Simulation summary

With GFN1-xTB (tight binding), we obtain for S$_{8}$SnTi$_{3}$ (space group P$\bar{3}$m1) (remark: doubtful: it relaxed to a cell whose proportions differ from the given one's by over 8%) a density of states within about 0.4 eV of the Fermi level of 0.503 states/eV per atom.

Calculations on Ag$_{3}$In (space group P$\bar{3}$m1) with r²SCAN yield a density of states within about 0.4 eV of the Fermi level of 0.269 states/eV per atom.

With GGA-PBEsol, we obtain for the neutral point defect V$_{Mo}$ (next to 1 Ge and 9 Si) in GeMo$_{3}$Si$_{5}$ (space group Fmm2) (27-atom supercell) (remark: doubtful: the average over energy may be far from the value at the Fermi level itself, and can even change the other way) a density of states within about 0.4 eV of the Fermi level of 0.157 states/eV per atom.

Calculations on Cu$_{3}$Li (space group Pm$\bar{3}$m) with GGA-PBEsol yield a density of states within about 0.4 eV of the Fermi level of 0.286 states/eV per atom, a Drude plasma energy (mean over directions) of 7.670 eV, a resistivity times mean free path, ρλ (mean over directions) of 7.877 10⁻¹⁶ Ω m² and an energy of mixing from Li and Cu in the Fm-3m structure of -9.211 meV/atom.

Calculations on the neutral point defect V$_{Ba}$ in Ba$_{2}$Cu$_{2}$LaO$_{8}$Ta (space group P4/mmm) (28-atom supercell) with r²SCAN yield a density of states within about 0.4 eV of the Fermi level of 0.339 states/eV per atom.

Calculations on the neutral point defect Si$_{Hf}$ in FeB-type HfSi (space group Pnma) (32-atom supercell) with GGA-PBEsol yield a density of states within about 0.4 eV of the Fermi level of 0.350 states/eV per atom.

With GGA-PBEsol, we obtain for the point defect O$_{N}$ (next to 2 Nb and 4 Ta) in CN$_{3}$Nb$_{3}$Ta (space group Pmm2) (8.33% O-doped) a density of states within about 0.4 eV of the Fermi level of 0.296 states/eV per atom.

With GGA-PBEsol, we obtain for Fe substituting for Al (site 2 of 3) in GaAl6 (space group R-3m) (1 in 24) (remark: doubtful) a density of states within about 0.4 eV of the Fermi level of 0.415 states/eV per atom.

Calculations on cubic Mn3Ga (space group Fm-3m) with GGA-PBE (remark: not the ground state) yield a density of states within about 0.4 eV of the Fermi level of 1.207 states/eV per atom, a spin polarisation near the Fermi level of 1.71 % and a largest spin moment on one atom of 1.325 μB. In experiments on Mn3Ga (I4/mmm), the ordered moment is 2 μB (powder, for Mn, neutron diffraction).

With PBE+D3, we obtain for the point defect S$_{As}$ in AsBeGeP (space group R3m) (14.3% S-doped) a density of states within about 0.4 eV of the Fermi level of 0.122 states/eV per atom.

With GGA-PBEsol, we obtain for the point defect Mn$_{Co}$ in CoFe$_{3}$ (space group P4/mmm) (25% Mn-doped) a density of states within about 0.4 eV of the Fermi level of 0.904 states/eV per atom, a spin polarisation near the Fermi level of 18.39 %, a net spin moment of the cell of 34.21 μB and a largest spin moment on one atom of 2.364 μB.

Calculations on a neutral C interstitial in Ag (space group Fm-3m) (27-atom cell) with r²SCAN+D4 (remark: doubtful: the k-mesh, or the interpolation on it, may be too coarse) yield a density of states within about 0.4 eV of the Fermi level of 0.304 states/eV per atom.

Calculations on Mg substituting for Ag (next to 9 Ag, 1 Bi, 3 Sb and 1 Sr) in SrAg4SbBi (space group R3m) (1 in 16) with LDA yield a density of states within about 0.4 eV of the Fermi level of 0.190 states/eV per atom.

Calculations on La substituting for Ta in TaWS4 (space group P-6m2) (1 in 4) with optB86b-vdW yield a density of states within about 0.4 eV of the Fermi level of 0.292 states/eV per atom.

With GGA-PBE, we obtain for the point defect Ti$_{Ta}$ in ordered Ta$_{0.5}$Nb$_{0.5}$C (space group P4/mmm) (25% Ti-doped) a density of states within about 0.4 eV of the Fermi level of 0.342 states/eV per atom.

With GGA-PBEsol, we obtain for vanadium incorporated on the Sc sublattice in NiAs-type ScTe (1-in-18 doping, with +1% equibiaxial strain parallel to (0001)) a density of states within about 0.4 eV of the Fermi level of 0.754 states/eV per atom, a spin polarisation near the Fermi level of 4.75 %, a net spin moment of the cell of 2.904 μB and a largest spin moment on one atom of 2.358 μB.

With GGA-PBEsol, we obtain for the neutral point defect V$_{Ti}$ in GePdTi (space group P31m) (27-atom supercell) a density of states within about 0.4 eV of the Fermi level of 0.659 states/eV per atom.

Calculations on the point defect Co$_{Fe}$ in FeNiSi$_{4}$ (space group R$\bar{3}$m) (on 1 of 4 sublattice sites) with LDA yield a density of states within about 0.4 eV of the Fermi level of 0.373 states/eV per atom.

With r²SCAN, we obtain for delafossite CoO$_{2}$Pd a density of states within about 0.4 eV of the Fermi level of 0.176 states/eV per atom.

With GGA-PBE, we obtain for the point defect Se$_{N}$ in ordered Hf$_{0.5}$Zr$_{0.5}$N (space group P$\bar{6}$m2) (25% Se-doped) a density of states within about 0.4 eV of the Fermi level of 0.422 states/eV per atom.

With GGA-PBEsol, we obtain for the neutral point defect V$_{As}$ in As$_{2}$EuFe$_{2}$ (space group I4/mmm) (25-atom supercell) (remark: doubtful) a density of states within about 0.4 eV of the Fermi level of 1.755 states/eV per atom, a spin polarisation near the Fermi level of 55.78 %, a net spin moment of the cell of 38.47 μB and a largest spin moment on one atom of 6.629 μB.

With GGA-PBE, we obtain for the point defect C$_{N}$ (site 1 of 4) in Hf$_{5}$N$_{6}$Zr (space group P2/m) (8.33% C-doped) a density of states within about 0.4 eV of the Fermi level of 0.287 states/eV per atom.

Calculations on the neutral point defect V$_{Pd}$ in PdRuSi$_{4}$ (space group R$\bar{3}$m) (24-atom supercell) with rSCAN yield a density of states within about 0.4 eV of the Fermi level of 0.339 states/eV per atom.

Calculations on B substituting for N (site 1 of 3) in Ti6CN5 (space group P-1) (1 in 10) with r²SCAN yield a density of states within about 0.4 eV of the Fermi level of 0.351 states/eV per atom.

With GGA-PBE, we obtain for the point defect Ga$_{In}$ in ordered Al$_{0.5}$In$_{0.5}$ (space group R$\bar{3}$m) (on 1 of 16 sublattice sites) (remark: doubtful: the k-mesh, or the interpolation on it, may be too coarse) a density of states within about 0.4 eV of the Fermi level of 0.342 states/eV per atom.

Calculations on NbS2 (space group P63/mmc) with GFN1-xTB (tight binding) yield a density of states within about 0.4 eV of the Fermi level of 0.989 states/eV per atom.

With GGA-PBEsol, we obtain for ordered RuGa$_{0.5}$Al$_{0.5}$ (space group P4/mmm) a density of states within about 0.4 eV of the Fermi level of 0.752 states/eV per atom.

With optB88-vdW, we obtain for the point defect Mo$_{Ti}$ in C54-Si$_{2}$Ti (on 1 of 12 sublattice sites) a density of states within about 0.4 eV of the Fermi level of 0.336 states/eV per atom.

With GGA-PBEsol, we obtain for the point defect B$_{Si}$ (site 2 of 2) in Ge$_{3}$Si$_{2}$Sn (space group P3m1) (on 1 of 8 sublattice sites) a density of states within about 0.4 eV of the Fermi level of 0.098 states/eV per atom.

Calculations on a neutral S vacancy (site 5 of 7) in Ta3NbS7Se (space group P3m1) (36-atom cell) with LDA yield a density of states within about 0.4 eV of the Fermi level of 0.602 states/eV per atom.

Calculations on La2FeAlO6 (space group R-3) with GGA-PBEsol (remark: doubtful) yield a density of states within about 0.4 eV of the Fermi level of 0.343 states/eV per atom and a spin polarisation near the Fermi level of -95.79 %.

Calculations on Zr substituting for Ti in TiSi (space group Cmmm) (1 in 16) with r²SCAN yield a density of states within about 0.4 eV of the Fermi level of 0.549 states/eV per atom.